When InLi$_2$Pb (P6$_3$/mmc) is calculated with PET-OMat-S (machine-learned potential), the elastic constant C$_{11}$ is 41.98 GPa, the elastic constant C$_{12}$ is 48.46 GPa, the elastic constant C$_{13}$ is -0.53 GPa, the elastic constant C$_{33}$ is 50.02 GPa and the elastic constant C$_{44}$ is 7.00 GPa.
We ran RPBE on Cd$_3$HgSTe$_3$ (Pm) and found that its E$_f$ is -0.43 eV/atom.
In experiments on unstrained ZrN (Fm-3m), the volume is 11.99 Å³/atom (diffraction). When ZrN (P63/mmc) (-3% biaxial strain in the (0001) plane) is calculated with r2SCAN, the mean atomic volume is 11.5 Å³ per atom.
When LiAgCuSe2 (C2/m) is calculated with SevenNet-0 (machine-learned potential), the bulk modulus K is 45 GPa.
When B2 W$_{0.5}$Mo$_{0.5}$ (Pm$\bar{3}$m) is calculated with PBEsol, the mean atomic volume is 15.5 Å³ per atom.
When Zr4CN3 (Cmmm) (+1.5% biaxial strain in the (001) plane) is calculated with LDA, the electronic DOS in a window of about ±0.2 eV centered on the Fermi energy is 0.290 states/eV per atom.
We ran PBEsol on Co$_5$Fe$_6$Ni (Pmmm) (applied [010]–[100] shear of +1.5%) and found that its net magnetic moment μ is 2.14 μB per atom.
When GeSi9 (R3m) is calculated with PET-OMat-S (machine-learned potential), the bulk modulus K is 84 GPa.
We ran EAM (force field) on Al$_2$NiTi (Pmc2$_1$) and found that its mean atomic volume is 15.8 Å³ per atom.
We ran PBE+D3(BJ) on S$_2$Te$_2$VW (P$\bar{6}$m2) and found that its mass density is 7.640 g/cc, its average nearest-neighbour interatomic distance is 2.546 angstrom, its length of lattice vector a is 3.264 angstrom, its c-axis lattice parameter is 13.05 angstrom and its avg. NN distance at the V site (6 neighbors) is 2.658 angstrom.
We ran LDA on Bi$_2$O$_6$SrTi (P4/mmm) and found that its net magnetic moment μ is 0.19 μB per atom.
When TaNbAsP (Imm2) (+1.5% biaxial strain in the (010) plane) is calculated with PET-OMat-S (machine-learned potential), the total energy per atom referenced to zero strain is 6.037 meV atom⁻¹ and the mean biaxial stress (tension positive) is 3.737 GPa.